Simulation summary

| Formula | Symmetry | System | Theory | Remark | Result | measured |
|---|---|---|---|---|---|---|
| calcium manganese ruthenium silicide (CaMnRuSi<sub>2</sub>) | I-4m2, tetragonal | 120° magnetic spiral | LDA | - | density of states within about 0.4 eV of the Fermi level 0.756 states/eV per atom; largest spin moment on one atom 1.803 μB; energy relative to the parallel start 113.4 meV per Mn atom | - |
| niobium aluminum nitride (Nb<sub>3</sub>AlN<sub>2</sub>) | P6<sub>3</sub>/mmc, hexagonal | - | PBEsol | - | density of states within about 0.4 eV of the Fermi level 0.555 states/eV per atom | - |
| intermetallic Ti<sub>2</sub>FePd<sub>9</sub> | P4/mmm, tetragonal | [001], [100] shear strain component = +4.5% | HSE06 | - | density of states within about 0.4 eV of the Fermi level 0.301 states/eV per atom; spin polarisation near the Fermi level -5.89 %; largest spin moment on one atom 3.751 μB; energy relative to the unstrained cell 6.101 meV/atom; shear stress 4.691 GPa | - |
| Nb<sub>2</sub>V<sub>6</sub>SiGe<sub>3</sub> | C2, monoclinic | - | r²SCAN | - | density of states within about 0.4 eV of the Fermi level 0.852 states/eV per atom | - |
| Ni2Ge3Si | Aem2 | at 6 GPa | r²SCAN | - | density of states within about 0.4 eV of the Fermi level 0.325 states/eV per atom | - |
| hafnium niobium tungsten carbide (Hf<sub>2</sub>Nb<sub>2</sub>WC<sub>5</sub>) | R3m, rhombohedral | pressure: 3 GPa | r²SCAN | - | density of states within about 0.4 eV of the Fermi level 0.274 states/eV per atom | - |
| iron nickel selenide (FeNi<sub>2</sub>Se<sub>4</sub>) | C2/m, monoclinic | 120° magnetic spiral | BLYP | - | density of states within about 0.4 eV of the Fermi level 0.782 states/eV per atom; largest spin moment on one atom 1.085 μB | - |
| rhodium nickel platinum germanide (Rh<sub>4</sub>Ni<sub>3</sub>PtGe<sub>4</sub>) | P-43m, cubic | pressure: 3 GPa | r²SCAN | - | density of states within about 0.4 eV of the Fermi level 0.428 states/eV per atom | - |
| cobalt germanide (CoGe<sub>4</sub>) | P3<sub>1</sub>21, trigonal | - | HSE06 | - | density of states within about 0.4 eV of the Fermi level 0.166 states/eV per atom | - |
| calcium chromium phosphide (Ca<sub>2</sub>CrP<sub>3</sub>) | P-1, triclinic | - | PBEsol | - | density of states within about 0.4 eV of the Fermi level 0.467 states/eV per atom; shear modulus (Hill average) 30.71 GPa; Young's modulus (Hill average) 76.85 GPa; Poisson's ratio (Hill average) 0.251; longitudinal speed of sound in a polycrystal 5.332 km/s; transverse speed of sound in a polycrystal 3.073 km/s | - |
| intermetallic Rh<sub>4</sub>Pt<sub>6</sub>NiRu | P-1, triclinic | at the lattice parameters of Rh<sub>4</sub>Co<sub>6</sub>NiRu | HSE06 | - | density of states within about 0.4 eV of the Fermi level 0.854 states/eV per atom | - |
| Mn<sub>3</sub>Si<sub>2</sub>Te<sub>6</sub> (manganese silicon telluride) | P-31c, trigonal | pressure: 6 GPa | TM | not the ground state | density of states within about 0.4 eV of the Fermi level 0.569 states/eV per atom; spin polarisation near the Fermi level -9.54 %; largest spin moment on one atom 3.320 μB | Mn3Si2Te6 (P-31c) at ambient pressure: ordered moment = 4.2 μB (single crystal, for Mn, 4 K, single-crystal neutron diffraction) |
| intermetallic NiPtAg<sub>4</sub>Cu<sub>10</sub> | Pm, monoclinic | under uniaxial strain of -3% in the [001] direction | r²SCAN | - | density of states within about 0.4 eV of the Fermi level 0.373 states/eV per atom; energy relative to the unstrained cell 6.719 meV/atom; uniaxial stress, positive in tension -5.395 GPa | - |
| WNb3Se8 | P-6m2 | - | HSE06+D3(BJ) | - | density of states within about 0.4 eV of the Fermi level 0.444 states/eV per atom | - |
| zirconium phosphide (ZrP<sub>12</sub>) | Fm-3m, cubic | - | TM | - | density of states within about 0.4 eV of the Fermi level 0.835 states/eV per atom | - |
| intermetallic PdAuCu<sub>2</sub>In<sub>8</sub> | I4/mmm, tetragonal | - | AM05 | - | density of states within about 0.4 eV of the Fermi level 0.361 states/eV per atom | - |